Simulation summary

CoGa4 (space group I4/mmm) was studied in r2SCAN, where its maximum local moment m_max equals 0.68 μ_B, its volume magnetization μ_0M equals 0.00 T, its magnitude of the spin polarization at the Fermi level equals 0.0 % and its E(lowest non-FM order) − E(FM) equals -12 meV per magnetic atom.
Gd2CI2 (space group P-3m1) was studied in r2SCAN+rVV10 (remark: the magnetic order is undecided), where its maximum local moment m_max equals 6.98 μ_B, its volume magnetization μ_0M equals 0.00 T and its E(lowest non-FM order) − E(FM) equals -1 meV per magnetic atom.
Within r2SCAN, CaFe4Ni8 (space group I4/mmm) is found to have a maximum local moment m_max of 3.01 μ_B, a volume magnetization μ_0M of 1.19 T, a magnitude of the spin polarization at the Fermi level of 58 % and an E(lowest non-FM order) − E(FM) of 36 meV per magnetic atom.
Within r2SCAN, MgIr2 (space group Fd-3m) is found to have a maximum local moment m_max of 0.24 μ_B, a volume magnetization μ_0M of 0.11 T, a magnitude of the spin polarization at the Fermi level of 5 % and an E(lowest non-FM order) − E(FM) of 7 meV per magnetic atom.
Within r2SCAN, Ce3NiSb6 (space group C2/m) is found to have a maximum local moment m_max of 0.89 μ_B, a volume magnetization μ_0M of 0.03 T and a magnitude of the spin polarization at the Fermi level of 20 %.
Within r2SCAN+rVV10, LiBa3N (space group P6_3/mmc) is found to have a maximum local moment m_max of 0.11 μ_B, a volume magnetization μ_0M of 0.03 T, a magnitude of the spin polarization at the Fermi level of 19 % and an E(lowest non-FM order) − E(FM) of 11 meV per magnetic atom.
SrMn2O4 (space group R-3m) was studied in r2SCAN+U+rVV10 (remark: the magnetic order is undecided), where its maximum local moment m_max equals 3.12 μ_B and its volume magnetization μ_0M equals 0.00 T.
Within r2SCAN, MnFeIn2O6 (space group Pc) is found to have a maximum local moment m_max of 3.80 μ_B, a volume magnetization μ_0M of 0.00 T and an E(lowest non-FM order) − E(FM) of -86 meV per magnetic atom.
FeF2 (space group I-42d) was studied in r2SCAN+U, where its maximum local moment m_max equals 3.36 μ_B, its volume magnetization μ_0M equals 0.00 T and its E(lowest non-FM order) − E(FM) equals -26 meV per magnetic atom. When FeF2 (P42/mnm) is measured, the ordered moment is 4.05 μB (for Fe, at a low temperature). When FeF2 (amorphous) is measured, the saturation moment per atom is 1.3 μB (film, approximate; saturated at high field, below 21 K, magnetization).
Within r2SCAN+U, Co2F7 (space group Cmcm) (remark: the magnetic order is undecided) is found to have a maximum local moment m_max of 3.27 μ_B and a volume magnetization μ_0M of 0.10 T.
YCo4Ga (space group Cmmm) was studied in PBE, where its maximum local moment m_max equals 1.43 μ_B, its volume magnetization μ_0M equals 0.00 T, its magnitude of the spin polarization at the Fermi level equals 0.0 % and its E(lowest non-FM order) − E(FM) equals -6 meV per magnetic atom. Experiment gives YCo4Ga (alloy, P6/mmm) a saturation moment per atom of 0.7167 μB (4 K, magnetisation to 9 T). Experiment gives YCo4Ga (alloy, P6/mmm) an ordered moment of 1.6 μB (for Co, 2 K, powder neutron diffraction).
Within PBE, Cr2Pd4Ge (space group I4/mmm) is found to have a maximum local moment m_max of 3.09 μ_B, a volume magnetization μ_0M of 0.00 T, a magnitude of the spin polarization at the Fermi level of 0.0 % and an E(lowest non-FM order) − E(FM) of -475 meV per magnetic atom.
Ni(OH)2 (space group P-3m1) was studied in r2SCAN+U+rVV10, where its maximum local moment m_max equals 1.72 μ_B, its volume magnetization μ_0M equals 0.00 T and its E(lowest non-FM order) − E(FM) equals -1 meV per magnetic atom. Measurements on Ni(OH)2 (P-3m1) find an ordered moment of 2 μB (beta, brucite type, powder, for Ni, neutron diffraction).
Within r2SCAN+U, FeNbBr6 (space group P-1) (remark: the magnetic order is undecided) is found to have a maximum local moment m_max of 3.61 μ_B, a volume magnetization μ_0M of 0.16 T and an E(lowest non-FM order) − E(FM) of 0.1 meV per magnetic atom.
Within r2SCAN+U, Rb4Mn3Cl12 (space group Im-3m) is found to have a maximum local moment m_max of 4.06 μ_B, a volume magnetization μ_0M of 0.30 T, a magnitude of the spin polarization at the Fermi level of 100 % and an E(lowest non-FM order) − E(FM) of 11 meV per magnetic atom.
Mn2Cr4TeSe7 (space group R3m) was studied in r2SCAN, where its maximum local moment m_max equals 4.27 μ_B, its volume magnetization μ_0M equals 0.82 T and its E(lowest non-FM order) − E(FM) equals 8 meV per magnetic atom.